crystal; space group; system; functional; result; expt.
MgSi7P2; I-4m2, tetragonal; neutral magnesium vacancy; r2SCAN meta-GGA; change in net magnetic moment per vacancy 0.00 μ_B; -
Ag6SrAs2; P4/mmm, tetragonal; -; r2SCAN meta-GGA; B0 73 GPa; -
MnHgTe3O12; P2, monoclinic; -; r2SCAN+U; D_calc 5.95 g/cm3; -
Pt2La2O5; P42/m, tetragonal; -; r2SCAN meta-GGA; B0 149 GPa; -
Cs2Au; R-3m; -; r2SCAN+rVV10; "interlayer sliding barrier 0.32 meV Å⁻²; sliding energy barrier (higher value if there are two interlayer gaps) 0.32 meV Å⁻²"; -
Sn5Te6; R-3m, rhombohedral; -; r2SCAN+rVV10; net spin moment 0.00 Bohr magnetons per atom; -
Na2CaO4; I-42d, tetragonal; -; r2SCAN meta-GGA; net spin moment 0.00 Bohr magnetons per atom; -
diaspore (AlO2H); -; -; r2SCAN+D4; atomic volume 7.3 A^3/atom; volume 7.38 Å³/atom (diffraction)
V2TiO6; Cm, monoclinic; -; r2SCAN+U; net spin moment 0.00 Bohr magnetons per atom; -
TiIn4Se4S4; R3m, rhombohedral; -; r2SCAN+rVV10; B0 57 GPa; -
Mg5Cd2NiO8; P4/mmm; face: (0 0 1); r2SCAN+U; relative area of the {001} form in the equilibrium morphology 36 %; -
rock-salt NbC; -; (100) face; the study of adsorption in HSE06+D4 (starting from r2SCAN's structures); energy change on hydrogen adsorption using the HSE06 hybrid functional with Grimme's D4 dispersion 0.27 eV; -
Hf2CaGeO7; Cmcm, orthorhombic; chlorine substituting for oxygen; r2SCAN, against HSE06's band edges; "position of the defect's donor level below E_CBM 1.24 eV; acceptor ionisation energy (EA − EV) 4.89 eV; deepest defect energy level (above the VBM or below the CBM, whichever is closer) 1.24 eV"; -
MoYN3; C2/c, monoclinic; (110) face; r2SCAN meta-GGA; surface energy γ 1.16 J m⁻²; -
Co4FeCrSi2; P4/mmm, tetragonal; -; r2SCAN meta-GGA; B0 239 GPa; -
PbTe2O7; P212121, orthorhombic; -; r2SCAN+U; "modulus of rigidity (G) 23 GPa; E 62 GPa"; -